DFT results

magnesium silicon nitride (space group R3m) by r²SCAN → calculated band-gap energy 2.12 eV; vs lab value: MgSiN2 (Pna21): band gap 5.6 eV (X-ray emission and absorption)
α-Al2O3 (space group R-3c) by PBEsol → ρ 3.954 g cm⁻³, avg. NN distance r_NN 1.862 Å, a-axis lattice constant 4.775 Å, lattice parameter c 13.01 Å, minimum pair distance r_min around Al sites 1.862 Å; vs lab value: density 4 g/cm³ (corundum, ruby), a = 4.758 Å (sapphire)
CoVSi (space group F-43m), -3% isotropic strain within the (001) plane by PBEsol → ρ 6.155 g cm⁻³, avg. NN distance r_NN 2.297 Å, shortest Si–neighbor distance in the first coordination shell 2.297 Å, distance from Si to its farthest first-shell neighbor 2.297 Å, strain perpendicular to the (001) plane 2.660 %
tungsten(VI) oxide (space group Cmcm) by PBE → average volume per atom 14.4 A^3/atom; vs lab value: WO3 (P21/c): volume 13.24 Å³/atom (diffraction)
niobium dioxide, 2D sheet, +0.8% uniaxial strain along the shortest lattice vector by rev-vdW-DF2 → calculated band-gap energy 0.00 eV
WNb2CN2 (space group P-6m2) by PBE → D(E) averaged from about 0.2 eV below to about 0.2 eV above E_F 0.269 states/eV per atom
GeSi3C3Sn (space group Pm) by LDA → D(E) averaged from about 0.2 eV below to about 0.2 eV above E_F 0.112 states/eV per atom
PtNbSiP (space group P4/nmm) by PBE → D(E) averaged from about 0.2 eV below to about 0.2 eV above E_F 0.388 states/eV per atom
WMn (space group Cmmm) by PW91 → D(E) averaged from about 0.2 eV below to about 0.2 eV above E_F 0.867 states/eV per atom, average Fermi velocity 4.574 10⁵ m/s, degree of spin polarisation around E_F 37.56 %, max. atomic spin moment m_s 1.401 Bohr magnetons
KNaGe7 (space group P3m1) by PET-OMat-S (machine-learned potential) → average volume per atom 22.6 A^3/atom
TiLaO2Te (space group P4/mmm) by LAK → D(E) averaged from about 0.2 eV below to about 0.2 eV above E_F 0.351 states/eV per atom, degree of spin polarisation around E_F 61.78 %
B2 NiAl (space group Pm-3m), -1% biaxial strain in the (110) plane by PBEsol → average volume per atom 11.6 A^3/atom; vs lab value: unstrained NiAl (Pm-3m): volume 11.96 Å³/atom (diffraction)
La2YAl3O9 (space group Cmmm) by HSE06@PBE → calculated band-gap energy 4.94 eV
ZnK6Se4 (space group P63mc), under 1 GPa pressure by mBJ → calculated band-gap energy 4.02 eV
CuNi2Mn (space group Cmmm), uniaxial strain ∥ [100]: +1%, transverse dimensions constant by LDA → avg. NN distance r_NN 2.451 Å, shortest Mn–neighbor distance in the first coordination shell 2.451 Å, distance from Mn to its farthest first-shell neighbor 2.514 Å
Zn3Pb3TeS2Se3 (space group P31m) by PET-OMat-S (machine-learned potential) → average volume per atom 30.3 A^3/atom
AlAuSSe (space group Pmm2) by optB88-vdW → average volume per atom 22.1 A^3/atom
wurtzite cadmium sulphide, uniaxial strain ∥ [11-20]: -2.4% by SevenNet-l3i5 (machine-learned potential) → average volume per atom 26.0 A^3/atom; vs lab value: unstrained CdS (P63mc): volume 25.12 Å³/atom (diffraction)
rutile TiO2 (space group P42/mnm), +1.5% biaxial strain in the (001) plane by GFN1-xTB (tight binding) → average volume per atom 9.5 A^3/atom; vs lab value: unstrained TiO2 (P42/mnm): volume 10.41 Å³/atom (diffraction)
FeNaKF4 (space group Amm2) by r²SCAN (remark: doubtful: it includes the strain energy of another functional's geometry) → formation energy from the elements -2.68 eV atom⁻¹
MoSeTe (space group R3m), under +3% shear between [1-100] and [0001] by PBE+D3(BJ) → calculated band-gap energy 0.56 eV
Sb2STe2 (space group R3m), +1.5% isotropic strain within the (0001) plane by PBE+D3(BJ) → average volume per atom 28.8 A^3/atom
NiCoWMn (space group Fmmm), -0.75% isotropic strain within the (001) plane by vdW-DF-cx (remark: doubtful: it includes the strain energy of another functional's geometry) → ΔE vs. the undeformed cell 10.69 meV atom⁻¹
ZnCd3S4 (space group P-43m), -1% isotropic strain within the (001) plane by PBEsol → ρ 4.778 g cm⁻³, avg. NN distance r_NN 2.401 Å, shortest Zn–neighbor distance in the first coordination shell 2.335 Å, distance from Zn to its farthest first-shell neighbor 2.335 Å, strain perpendicular to the (001) plane 1.394 %
Al2GaInO6 (space group Cm), +3% isotropic strain within the (100) plane by PBEsol → a-axis lattice constant 12.07 Å, length of lattice vector b 3.179 Å, lattice parameter c 6.019 Å, ρ 4.959 g cm⁻³, avg. NN distance r_NN 1.847 Å, shortest Al–neighbor distance in the first coordination shell 1.769 Å
Hg4SSeTe2 (space group P3m1) by MACE-MPA-0 (machine-learned potential) (remark: without LO-TO splitting) → highest optical phonon frequency at Γ 219 cm^-1
TiTaSi2 (space group Pmc21) by PET-OMat-S (machine-learned potential) → B_0 174 GPa
SnGe2O6 (space group C2) by MACE-MPA-0 (machine-learned potential) → lowest zone-centre optic mode frequency (negative when imaginary) 95.67 cm^-1
Mo2CrTaN4 (space group P-6m2), uniaxial strain ∥ [11-20]: -1.5% by PBEsol → D(E) averaged from about 0.2 eV below to about 0.2 eV above E_F 0.457 states/eV per atom, ΔE vs. the undeformed cell 3.600 meV atom⁻¹, stress along the uniaxial loading direction (positive for tension) -8.181 GPa
Zn5S3Se2 (space group R3m) by r²SCAN → formation energy from the elements -0.92 eV atom⁻¹
In5P2As2Sb (space group Imm2), +1.5% biaxial strain in the (001) plane by GFN1-xTB (tight binding) → average volume per atom 28.7 A^3/atom
Pb2Cs2Cl3I3 (space group Pmm2), under 1 GPa pressure by HSE06@PBE → calculated E_g^dir 2.297 eV